Simulation summary

formula  symmetry  case  method  remark  result  experiment
Y3Ag2Al7  C2/m  Ni substituting for Al (6-fold site), 1 in 21  PBEsol  -  density of states within about 0.4 eV of the Fermi energy 0.453 states/eV per atom  -
Zr6GeSb2  P31m  neutral Sb vacancy, 27-atom cell, from the pure elements  r²SCAN  -  defect formation enthalpy ΔHf 4.40 eV  -
SrNiO3(10-10) surface  P63mc, #186  4.6 Å thick film  r²SCAN  -  valence band maximum below the vacuum level 4.17 eV  -
fergusonite YNbO4  C2/c  Te substituting for Nb, 1 in 8  DD-RSH-CAM  doubtful  calculated maximum gap around the Fermi energy 2.764 eV  undoped YNbO4 (monoclinic fergusonite, C2/c): band gap = 4.55 eV (powder, UV-vis diffuse reflectance)
YIr3  C2/m, #12  -  r²SCAN  -  minimum interatomic distance 2.620 Å  -
Zr3GeN  Cmcm  Hf substituting for Zr (14-fold site), 1 in 18  r2SCAN+SOC  -  ΔE_sub 0.13 eV  -
ordered In0.6Ga0.4P0.4As0.6  Cm, #8  -  PBEsol  -  lowest Γ-point phonon frequency excluding acoustic modes (imaginary reported as negative) 46.87 cm⁻¹  -
hexagonal WC  P-6m2  Si substituting for C, 25% Si  TM  -  density of states within about 0.4 eV of the Fermi energy 0.244 states/eV per atom  -
BaIrGa2  P63/mmc  (10-10) surface, 7.4 Å film  r2SCAN+D3(BJ)-ATM+SOC  -  density of states within about 0.2 eV of the Fermi energy 0.857 states/eV per atom  -
In3Ge  I4/mmm, #139  -  RPA@r2SCAN  doubtful: the cell and its end members may not have kept one structure  enthalpy of mixing ΔH_mix with respect to pure I4/mmm indium and I4/mmm germanium 15.89 meV per atom  -
low quartz (SiO2)  -  neutral Cu interstitial (Cu_i), 27-atom cell, O-rich growth conditions  PBEsol  -  defect formation enthalpy ΔHf 4.46 eV  -
SmRu2Si2  I4/mmm, #139  -  r²SCAN  -  net spin moment 1.15 μB per atom  -
SnCoGe(110) surface  F-43m, #216  10.4 Å thick film  r2SCAN+rVV10  doubtful: the k-mesh, or the interpolation on it, may be too coarse  density of states within about 0.2 eV of the Fermi energy 0.652 states/eV per atom  -
MgZn4S4Te  R3m  (11-20) surface, 5.9 Å film  HSE06  -  surface energy 0.38 J m⁻²  -
ordered Si0.5Ge0.25Sn0.25  Imm2, #44  neutral vacant Si site (Vac_Si) (next to 1 Ge, 1 Si and 2 Sn), 32-atom supercell, referenced to the pure elements  PET-MAD-S 1.6 (machine-learned potential)  -  defect formation enthalpy ΔHf 1.75 eV  -
ordered Mo0.5W0.5PtPd  Pmm2, #25  -  PBEsol  -  unit cell dimension a 2.746 Å; length of lattice vector b 3.923 Å; c 16.41 Å; calculated density 16.58 g/cm3; ⟨dNN⟩ 2.711 Å; average bond length from W to its 12 closest atoms 2.748 Å  -
Nb2MoCo  Fm-3m, #225  -  PBEsol  -  lowest Γ-point phonon frequency excluding acoustic modes (imaginary reported as negative) 188.2 cm⁻¹  -
Ta4C2SbAs  P-6m2, #187  substitutional Al impurity at the As site (Al_As), 1/4 substitution  r2SCAN+D3(BJ)-ATM+SOC  -  density of states within about 0.4 eV of the Fermi energy 0.371 states/eV per atom  -
SnSi4C5  Cm  B substituting for C (site 2 of 5), 1 in 15  r²SCAN  -  unit cell dimension a 10.57 Å; length of lattice vector b 3.171 Å; c 7.832 Å; average distance from the dopant site to its 4 nearest neighbors 2.008 Å; atomic volume change ΔΩ/Ω0 1.369 %  -
CaRhFeAsP  C2  -  HSE06  -  calculated band gap Eg 0.00 eV  -
hexagonal Pm2O3  -  neutral vacant Pm site (Vac_Pm), 30-atom cell, Pm-rich growth conditions  HSE06  doubtful: it includes the strain energy of another functional's geometry  defect formation enthalpy ΔHf 13.80 eV  -
TiSiO4  F-43m, #216  substitutional Al impurity at the Ti site (Al_Ti), 1/4 substitution  LAK  -  net magnetic moment of the simulation cell (spin only) 1 Bohr magnetons; largest local magnetic moment (spin contribution) 0.125 Bohr magnetons  -
V3W2Mo3  Immm  (100) surface, 6.1 Å film  HSE06  -  vacuum work function 4.12 eV  -
RhPd2Cu5  Fmmm, #69  substitutional Pt impurity at the Rh site (Pt_Rh), 1/4 substitution  MACE-MPA-0 (machine-learned potential)  -  ΔE_sub -0.72 eV  -
SrMgPd2Ga  I-4m2, #119  -  HISS+SOC  -  calculated band gap Eg 0.00 eV  -
FeCoNi  -  thin film exposing the (001) face, thickness: approx. 11 Å, indexing: ordered cell, substitution: Al for outermost Fe  PBEsol  -  ⟨dNN⟩ 2.397 Å; thickness d from the bottommost to the topmost atom 9.926 Å; distance from a substituent to the closest unsubstituted atom of the slab 2.419 Å  -
ordered Zr1.5Ti0.5TaGe2  Amm2, #38  -  r²SCAN  -  calculated density 9.074 g/cm3; ⟨dNN⟩ 2.631 Å; unit cell dimension a 3.716 Å; length of lattice vector b 9.847 Å; c 9.743 Å; average bond length from Ti to its 6 closest atoms 2.716 Å  -
Sc3ZrPd12  P4/mmm, #123  -  PBEsol  -  density of states within about 0.4 eV of the Fermi energy 0.596 states/eV per atom  -
Pt5InGe  P4/mmm, #123  -  r2SCAN+SOC  -  density of states within about 0.4 eV of the Fermi energy 0.442 states/eV per atom  -
D03 Fe3Ge  -  -  v2-sregTM  -  density of states within about 0.4 eV of the Fermi energy 0.877 states/eV per atom; spin polarization near EF -33.74 %; largest local magnetic moment (spin contribution) 2.502 Bohr magnetons  Fe3Ge (Pm-3m): ordered moment = 2.2 μB (for Fe, magnetization and Mossbauer spectroscopy)
MgZr3N  Pmmm, #47  substitutional O impurity at the N site (O_N), 1/6 substitution  r²SCAN  -  ΔE_sub -1.55 eV  -
CrAl  P4/nmm  (101) surface, 10.6 Å film  rMGGAC  -  density of states within about 0.2 eV of the Fermi energy 0.557 states/eV per atom  -